DFT results

formula  space group  case  functional  remark  result  measured
CrRaS2  #129  (1 0 0) facet, 9.2 Å film  hybrid DFT (HSE06)  -  maximum site-projected spin moment 3.578 μ_B  -
Cs2RbFeF6  Fm-3m  (110) surface, 13.0 Å film  DFT (LDA)  -  maximum site-projected spin moment 4.278 μ_B  -
Li2MnSiO4  Pmn21  -  DFT (r2SCAN)  -  maximum site-projected spin moment 4.226 μ_B  -
CdVO3  Pnma  (100) surface, 14.3 Å film  r²SCAN+D3(BJ)  -  maximum site-projected spin moment 0.786 μ_B  -
BiGdO3  #8  -  DFT (r2SCAN)  -  maximum site-projected spin moment 6.749 μ_B  -
Al3PSb2  #156  neutral Al vacancy (VAl) (site 3 of 6), 36-atom cell  DFT (r2SCAN)  -  maximum site-projected spin moment 0.384 μ_B  -
wurtzite MnSe  -  (10-10) facet, 14.3 Å film  PBEsol+U  not the ground state  maximum site-projected spin moment 4.596 μ_B  -
SnCu4Mn  #8  -  HISS  -  maximum site-projected spin moment 4.572 μ_B  SnCu4Mn (F-43m): ordered moment 4.7 μB (for Mn, at 22 K, by neutron diffraction)
Li8TeSe3O16  #3  neutral Li vacancy (VLi) (site 5 of 5), 28-atom cell  WC  doubtful: the cell, or its vacuum, may be too small for this result  maximum site-projected spin moment 0.300 μ_B  -
ordered Li2MnBr3.75Cl0.25  #44  -  TPSS  -  maximum site-projected spin moment 4.477 μ_B  -
ordered InP0.5As0.5  #25  neutral In vacancy (VIn) (site 3 of 5), 32-atom cell  DFT (r2SCAN)  -  maximum site-projected spin moment 0.304 μ_B  -
ZrVAt6  P-31m  -  PBEsol+SOC  doubtful: the moment doesn't fit the electron count, so bands are partly filled on this k-mesh  maximum site-projected spin moment 2.366 μ_B; highest atom-resolved orbital moment m_L in absolute value 0.150 μ_B  -